DFT results

DFT-r2SCAN run on Mn2SeSO8 (No. 38), (001) plane strained biaxially by +1% finished: maximum first-shell Se–neighbour separation r_max = 1.675 angstrom, ε_⊥ (normal to the (001) plane) = -0.879 %
EAM (force field) run on FeCo6Pt7 (No. 123), at 2.5 gigapascals finished: mean atomic volume = 13 Å³ per atom
PET-OMat-S (machine-learned potential) run on KDyS2 (No. 166) finished: formation enthalpy = -1.9 eV/atom
WC run on WC (No. 186) finished: density of electronic states g(E) within roughly 0.2 eV on either side of the Fermi level = 0.239 states/eV per atom, mean carrier speed at the Fermi energy = 3.468 10⁵ m/s
DFT-HSE06 run on ordered W0.5Mo0.5S2, freestanding sheet, in-plane ε_xx = ε_yy = +0.5% finished: calculated bandgap energy = 2.2 eV
rev-vdW-DF2 run on Pb2ZnO3 (No. 99) finished: mean atomic volume = 18 Å³ per atom
MACE-MPA-0+D3(BJ) (machine-learned potential) run on ZnAl2SnO6 (No. 164) finished: C44 = 51.85 GPa
WC run on CaZrO2F2 (No. 160) finished: calculated bandgap energy = 4.1 eV
DFT (LDA) run on SnZnO2 (No. 156), at 12 gigapascals finished: density of electronic states g(E) within roughly 0.2 eV on either side of the Fermi level = 0.173 states/eV per atom, mean carrier speed at the Fermi energy = 4.507 10⁵ m/s, enthalpy relative to the R-3m phase = 80.01 meV/atom
optB86b-vdW run on ordered MgZr0.5Ti0.5S3 (No. 146), -2% [11-20] uniaxial strain finished: calculated bandgap energy = 1.0 eV
BLYP run on TiFeTe4 (No. 10) (remark: not the ground state) finished: density of electronic states g(E) within roughly 0.2 eV on either side of the Fermi level = 0.737 states/eV per atom, spin polarisation of the electronic states near the Fermi level = -36.31 %, highest spin moment of any atom = 0.949 μB
HSE06@PBE run on Li8GeO6 (No. 185), +1% [1-100] uniaxial strain finished: calculated bandgap energy = 5.4 eV
PBE0 run on wurtzite GaSb (P63mc) finished: calculated direct band gap = 0.978 eV; vs experimental value: GaSb (P63mc): band gap = 0.84 eV (nanostructure, monochromated valence EELS onset)
SevenNet-l3i5 (machine-learned potential) run on MnFe3 (No. 65) finished: mean atomic volume = 11 Å³ per atom
DFT (LDA) run on MoTe2 (No. 11), -2.4% biaxial strain parallel to (001), zero out-of-plane strain finished: density of electronic states g(E) within roughly 0.4 eV on either side of the Fermi level = 0.367 states/eV per atom, strain-induced change in total energy = 17.45 meV/atom, direction-averaged in-plane stress σ_ip (positive for tension) = -4.971 GPa
DFT-PBEsol run on Sn2NF4Br (Pmmm) finished: density of electronic states g(E) within roughly 0.2 eV on either side of the Fermi level = 0.618 states/eV per atom
DFT-PBEsol run on Cd2Zn2S3Se (P3m1) finished: mean atomic volume = 23 Å³ per atom
DFT-PBE run on CoNi3Si8 (No. 221) finished: lattice parameter a = 5.408 angstrom, crystal density = 4.827 g/cm3, average nearest-neighbor distance = 2.329 angstrom
DFT-PBE run on Cs2S3 (No. 36) finished: calculated bandgap energy = 1.3 eV
DFT-PBE run on ScSn2NbO6 (Amm2) finished: calculated bandgap energy = 2.4 eV
SCAN run on SnGe5Si2 (P3m1), P3m1 order with 10% unlike pairs finished: formation enthalpy = 0.1 eV/atom
PET-OMAD-S+D3(BJ) (machine-learned potential) run on ordered MoS0.5Se1.5 (No. 156) finished: mean atomic volume = 18 Å³ per atom
HSE03 run on CrTaN2 (No. 8) (remark: not the ground state) finished: magnetic moment per atom = 0.8 μ_B/atom
HSEsol run on GeC7 (P-43m), +1% biaxial strain in the (001) plane finished: calculated bandgap energy = 3.0 eV
DFT-r2SCAN run on hexagonal K3Sb, at 2 gigapascals finished: mean atomic volume = 38 Å³ per atom; vs experimental value: K3Sb (P63/mmc) at ambient pressure: volume = 42.02 Å³/atom (diffraction)
PET-MAD-S 1.6 (machine-learned potential) run on ordered BaZr0.5Ti0.5O3 (No. 25), ε = +1.5% along [001], all other strain components zero finished: strain-induced change in total energy = 1.985 meV/atom, uniaxial stress (tension positive) = 2.903 GPa
DFT (LDA) run on fluorite-type CoSi2 (No. 225) (remark: without LO-TO splitting) finished: highest optical phonon frequency at Γ = 349 cm⁻¹
DFT (LDA) run on WVO4 (No. 65), (001) plane strained biaxially by -2% finished: calculated bandgap energy = 0.0 eV
DFT (LDA) run on Si (No. 63) (remark: doubtful: the k-mesh, or the interpolation on it, may be too coarse) finished: density of electronic states g(E) within roughly 0.4 eV on either side of the Fermi level = 0.371 states/eV per atom
PET-OMAD-S (machine-learned potential) run on Na4Au2CTe (No. 38) (remark: without LO-TO splitting) finished: highest optical phonon frequency at Γ = 604 cm⁻¹
DFT-PBE run on ordered Ba0.5Sr0.5Hf0.5Ti0.5O3 (No. 47), (001) plane strained biaxially by -0.5% finished: mean atomic volume = 14 Å³ per atom
DFT-PBE run on Hf2RuNi (No. 139) finished: mean atomic volume = 17 Å³ per atom